Task: estimate the DFT-PBEsol result for MoNbCo4 (space group F-43m).
Answer: ρ 9.894 g/cm^3, average distance from each atom to its closest neighbor 2.458 Å, lattice parameter a 6.581 Å and mean Mo-site bond distance (CN = 16) 2.758 Å

Task: estimate the PET-MAD-S 1.6 (machine-learned potential) result for Hf2Zr2C3As (space group R-3m).
Answer: formation enthalpy -1.13 eV atom⁻¹

Q: What does DFT-PBE give for Ga3AlP2As2 (space group Amm2) (uniaxial [010] strain of +1.2%)?
A: The lattice parameter a is 3.975 Å, the b lattice parameter is 8.045 Å, the lattice constant c is 11.19 Å, the ρ is 4.158 g/cm^3, the average distance from each atom to its closest neighbor is 2.422 Å and the shortest Al–X distance (X in the first shell) is 2.397 Å.

Q: What does DFT (r2SCAN) give for ZrTi2N3 (space group I4/mmm) ((001) in-plane biaxial strain of -1%)?
A: The theoretical energy gap is 0.00 eV.

Task: estimate the DFT-PBE result for Pd3Ag3Sn2 (space group Pmm2).
Answer: electronic DOS in a window of about ±0.2 eV centered on the Fermi energy 0.404 states/eV per atom

Task: estimate the DFT (r2SCAN) result for Sb2SSeI2 (space group P21/m).
Answer: reciprocal of the direction-averaged inverse hole effective mass 1.278 m_e

Q: What does DFT-PBE give for Y3LuO6 (space group Cm)?
A: The lattice parameter a is 13.30 Å, the b lattice parameter is 3.649 Å, the lattice constant c is 6.303 Å, the ρ is 6.618 g/cm^3, the average distance from each atom to its closest neighbor is 2.249 Å and the angle between the a and c axes of the conventional cell is 118.1 deg.

Task: estimate the PBE+U result for Ba2GdB16C2 (space group P4/mmm).
Answer: maximum local spin moment 6.940 μB

Task: estimate the DFT (r2SCAN) result for ZnGeO2 (space group P4/nmm).
Answer: theoretical energy gap 1.71 eV

Q: What does rev-vdW-DF2 give for Cu2PbSnSe5 (space group P3m1)?
A: The volume is 22.4 Å³ per atom.

Task: estimate the DFT-PBEsol result for cesium hexafluorobromate (space group R-3) (uniaxial ε_[0001] = -2.25%, ε⊥ = 0).
Answer: E_strain 1.135 meV per atom and tension-positive uniaxial stress -0.736 GPa

Task: estimate the PBE+D3(BJ) result for tetragonal lead(II) oxide.
Answer: volume 20.2 Å³ per atom
As measured, PbO (P4/nmm) has a volume of 19.83 Å³/atom (295 K, diffraction).

Task: estimate the SevenNet-l3i5 (machine-learned potential) result for CrMnTe2 (space group P-3m1).
Answer: formation enthalpy -0.09 eV atom⁻¹

Q: What does DFT (r2SCAN) give for AgCu2Ge (space group Pm) (-3% uniaxial strain along [010])?
A: The lattice parameter a is 4.729 Å, the b lattice parameter is 4.110 Å, the lattice constant c is 5.866 Å, the ρ is 8.966 g/cm^3, the average distance from each atom to its closest neighbor is 2.548 Å and the shortest Ge–X distance (X in the first shell) is 2.484 Å.

Q: What does DFT-PBEsol give for Zn4Se2STe (space group Pm) ((010) in-plane biaxial strain of +0.75%)?
A: The reciprocal of the direction-averaged inverse hole effective mass is 0.227 m_e, the E_strain is 0.741 meV per atom and the average in-plane stress (tensile positive) is 0.894 GPa.

Task: estimate the r2SCAN+SOC result for Ni11Ge2Te4 (space group P4mm) (P = 4 GPa).
Answer: electronic DOS in a window of about ±0.4 eV centered on the Fermi energy 0.663 states/eV per atom

Q: What does PBE+U give for CsLi7Fe2O6 (space group C2/m)?
A: The formation enthalpy is -1.87 eV atom⁻¹.

Task: estimate the optB88-vdW result for K2Li8TaNbO10 (space group P1) ((010) in-plane biaxial strain of -0.8%).
Answer: reciprocal of the direction-averaged inverse hole effective mass 2.158 m_e

Q: What does rigid-ion Morse (force field) give for MgZnO2 (space group Pmc21) (+1% uniaxial strain along [100])?
A: The volume is 11.9 Å³ per atom.

Task: estimate the DFT (r2SCAN) result for TiMo2ReTe8 (space group Pmm2) (remark: doubtful: it includes the strain energy of another functional's geometry).
Answer: formation enthalpy -0.34 eV atom⁻¹

Q: What does CHGNet 0.3.0+D3(BJ) (machine-learned potential) give for Cu2InScO4 (space group P-31m)?
A: The volume is 13.2 Å³ per atom.

Q: What does DFT-PBEsol give for HfNb2TiO8 (space group Pm) (P = 4 GPa)?
A: The volume is 11.3 Å³ per atom.

Task: estimate the DFT (LDA) result for CuSnO2 (space group P4mm) (+1.5% uniaxial strain along [100]).
Answer: electronic DOS in a window of about ±0.2 eV centered on the Fermi energy 0.393 states/eV per atom, mean Fermi velocity ⟨vF⟩ 3.650 10⁵ m/s and tension-positive uniaxial stress 2.135 GPa

Task: estimate the MACE-MPA-0+D3(BJ) (machine-learned potential) result for HfNiGe (space group F-43m) (+1% biaxial strain in the (001) plane).
Answer: E_strain 2.652 meV per atom and average in-plane stress (tensile positive) 2.571 GPa

Q: What does DFT (LDA) give for TaSSe (space group P63mc) (constrained to the ReSSe lattice)?
A: The electronic DOS in a window of about ±0.2 eV centered on the Fermi energy is 1.073 states/eV per atom.

Q: What does optB88-vdW give for HfZrCl8 (space group P-1) ((100) in-plane biaxial strain of -1.2%) (remark: doubtful)?
A: The conduction-band effective mass is 4.72 m_e.

Q: What does DFT-PBEsol give for W2TiGeSi5 (space group I4mm) ((001) in-plane biaxial strain of +1%)?
A: The electronic DOS in a window of about ±0.2 eV centered on the Fermi energy is 0.243 states/eV per atom, the E_strain is 3.683 meV per atom and the average in-plane stress (tensile positive) is 4.208 GPa.

Task: estimate the DFT-PBEsol result for SnGe3 (space group R3m) (uniaxial [0001] strain of -2%).
Answer: electronic DOS in a window of about ±0.2 eV centered on the Fermi energy 0.067 states/eV per atom, E_strain 3.693 meV per atom and tension-positive uniaxial stress -2.226 GPa

Q: What does DFT (r2SCAN) give for Hg4SSeTe2 (space group P3m1) (+2.4% uniaxial strain along [0001], other dimensions held)?
A: The average distance from each atom to its closest neighbor is 2.725 Å, the shortest Se–X distance (X in the first shell) is 2.711 Å and the longest Se bond length in the first coordination shell is 2.738 Å.

Q: What does DFT (r2SCAN) give for bixbyite indium oxide (space group Ia-3)?
A: The volume is 13.2 Å³ per atom.
As measured, it has a volume of 12.94 Å³/atom (diffraction).

Task: estimate the GFN1-xTB (tight binding) result for 3R graphite (carbon) ((0001) in-plane biaxial strain of +0.75%).
Answer: volume 8.7 Å³ per atom
Measurements on unstrained C (R-3m) find a volume of 8.74 Å³/atom (diffraction).

Q: What does DFT-PBE give for Mg3CdZn2O6 (space group P3m1)?
A: The conduction-band effective mass is 0.28 m_e.